{"compound": "2H-silicon carbide", "method": "r2SCAN+rVV10", "magnetization M [μ_B/atom]": 0.0}
{"compound": "Mg2Ga2Ti2O9", "space_group": "P-3c1, trigonal", "system": "no spin", "method": "r2SCAN+U+rVV10", "heat of formation [eV/atom]": -2.8}
{"compound": "orthorhombic perovskite terbium orthoferrite", "method": "UppASD on a fit to orders in HSE06", "Néel point adopted for the spin-dynamics calculation [K]": 691, "frequency at the top of the magnon spectrum at room temperature [THz]": 15.6, "magnon linewidth at the top of the spin-wave spectrum (300 K) [THz]": 1.3}
{"compound": "Ho5Re2O12", "space_group": "C2/m", "method": "r²SCAN", "average volume per atom [Å3/atom]": 13, "experiment": "volume = 13.07 Å³/atom (diffraction)"}